Computed values

Task: estimate the SevenNet-l3i5 (machine-learned potential) result for ordered Hf₀.₂₅Ti₀.₇₅Zn [No. 139] (remark: doubtful: it relaxed to a cell whose proportions differ from the given one's by over 8%).
Answer: B_0 111 GPa

Q: What does r2SCAN meta-GGA give for Ruddlesden-Popper dibarium stannate?
A: The mean atomic volume is 16.5 A^3/atom.
Experiment gives it a volume of 16.17 Å³/atom (diffraction).

Q: What does r2SCAN+rVV10 give for tetragonal plumbous oxide (remark: without LO-TO splitting)?
A: The ω_max(Γ) is 421 1/cm.

Task: estimate the PET-OMat-S (machine-learned potential) result for RbSbTe₂ [No. 166] (remark: without LO-TO splitting).
Answer: ω_max(Γ) 146 1/cm